DFT results

| formula | symmetry | system | theory | remark | result | experiment |
|---|---|---|---|---|---|---|
| Bi2SbSe3 | P-3m1 | - | HSE06+D3(BJ) | - | calculated gap between filled and empty levels 0.027 eV | - |
| BaMg8Al4 | I4/mmm | neutral Ba interstitial, 52-atom cell, from the pure elements | PBEsol | - | formation energy 2.66 eV | - |
| AuSn2 | C2/c | (001) surface, 8.6 Å film | r2SCAN+SOC | - | calculated band gap 0.00 eV | bulk AuSn2 (Pbca): band gap = 0 eV (a metal, no gap) |
| wurtzite ZnO | P63mc | Na substituting for Zn, 1 in 18 | r2SCAN | - | lattice constant a 3.250 Å; lattice constant c 5.245 Å; mean distance from the doped site to its 4 nearest neighbours 2.189 Å; change in volume per atom 0.928 % | - |
| Hf3ZnGa3 | C2/m | - | r2SCAN | - | formation energy -0.52 eV/atom | - |
| Mg3Y3CuSi2 | P-62m | (10-10) surface, 6.2 Å film | PBEsol | - | density of states within about 0.2 eV of the Fermi level 0.597 states/eV per atom | - |
| Cd3Zn2S5 | Cm | Ga dopant on a Cd site (site 2 of 3), 1 in 9 | r2SCAN | doubtful | substitution energy 1.00 eV | - |
| Pd8Zn2Se | P4/mmm | - | LDA | - | density of states within about 0.4 eV of the Fermi level 0.683 states/eV per atom | - |
| IrCo | P-6m2 | (11-20)-oriented surface, 6.6 Å film | r2SCAN+rVV10 | - | net magnetic moment 1.37 μB/atom | - |
| MoSiC2 | P1 | neutral Si-site vacancy (site 1 of 3), 24-atom cell, from the pure elements | PET-OMAD-S (machine-learned potential) | - | formation energy 4.99 eV | - |
| BaPtGa2 | R-3m | - | PBEsol | - | elastic constant C13 33.70 GPa; elastic constant C33 87.88 GPa; elastic constant C44 24.17 GPa; Poisson's ratio (Hill average) 0.313; longitudinal speed of sound in a polycrystal 3.549 km/s; transverse speed of sound in a polycrystal 1.850 km/s | - |
| MnCo | P-3m1 | - | PBEsol | - | formation energy 0.00 eV/atom | - |
| Ni6In2C | Fm-3m | neutral In-site vacancy, 36-atom cell, from the pure elements | PET-OMat-S (machine-learned potential) | - | formation energy 1.85 eV | - |
| Ag2V3S6Te | P-62m | Zn dopant on an Ag site, 1 in 6 | PET-OMAD-S (machine-learned potential) | - | substitution energy -0.03 eV | - |
| TaPd2 | Immm | Al dopant on a Pd site, 1 in 18 | r2SCAN-L | doubtful: it includes the strain energy of another functional's geometry | substitution energy -0.10 eV | - |
| Cu2HgGeSe2Te2 | Fmm2 | - | PBEsol | - | formation energy -0.14 eV/atom | - |
| Sc4IrNi2 | R-3m | (0001) surface, 7.2 Å film | HSE06 | - | calculated band gap 0.00 eV | - |
| RuB | P6_3/mmc | - | r2SCAN | - | density of states within about 0.2 eV of the Fermi level 0.237 states/eV per atom; mean Fermi velocity 7.173 10⁵ m/s | - |
| B2S2O9 | C2 | 2D sheet, 3 layers | PET-MAD-S 1.6+D3(BJ) (machine-learned potential) | - | cleavage energy 0.22 J/m2 | - |
| half-Heusler TiPtGe | F-43m | Y dopant on a Pt site, 1 in 8 | PET-OMat-S+D3(BJ) (machine-learned potential) | - | substitution energy 5.80 eV | - |
| wolframite-type GaTaO4 | - | S dopant on an O site (next to 1 Ga and 2 Ta), 6.25% S | HSE06 | - | calculated widest gap near the Fermi level 3.522 eV; calculated gap between filled and empty levels 3.522 eV | undoped GaTaO4 (P2/c): band gap = 4.61 eV (powder, diffuse reflectance) |
| ScCrAs2 | R-3m | (11-20)-oriented surface, 5.6 Å film | HSE06 | - | density of states within about 0.2 eV of the Fermi level 0.278 states/eV per atom; spin polarisation near the Fermi level 66.71 %; largest spin moment on one atom 3.594 μB | - |
| SrZnF4 | C2/c | - | HSE06 | - | calculated widest gap near the Fermi level 7.557 eV; calculated gap between filled and empty levels 7.557 eV | - |
| ScNiF5 | C2/c | neutral F self-interstitial, 28-atom cell | r2SCAN | not the ground state | net spin moment of the cell 9 μB; largest spin moment on one atom 2.000 μB | - |